First-principles data

r2SCAN0 gives LiYF4 [I41/a] a calculated band gap E$_g$ of 11.67 eV. Experiment gives LiYF4 (I41/a) a band gap of 10.3 eV (scheelite, single crystal). G0W0 with spin-orbit coupling gives Al$_4$CdAs$_4$Se [R3m] a calculated band gap E$_g$ of 2.53 eV. HSE gives CdZn4Se4S [Imm2] a calculated band gap E$_g$ of 2.36 eV. DD-r2SCANH with spin-orbit coupling predicts that Cs$_3$SCl [Pnma] has a calculated band gap E$_g$ of 4.28 eV. HSEsol predicts that ZnMgSi$_2$P$_4$ [I-4] has a calculated band gap E$_g$ of 1.89 eV. HSE predicts that TmOF [P2$_1$/c] (remark: 4f levels left out) has a calculated band gap E$_g$ of 6.65 eV. G0W0 with spin-orbit coupling gives polar orthorhombic HfO$_2$ [Pca2$_1$] a calculated band gap E$_g$ of 6.48 eV. Measurements on HfO2 (phase not stated) find a band gap of 5.78 eV. HSE predicts that 1T-PtTe$_2$ has a calculated band gap E$_g$ of 0.00 eV. Measurements on PtTe2 (1T monolayer, P-3m1) find a band gap of 0.51 eV (monolayer, film, scanning tunneling spectroscopy).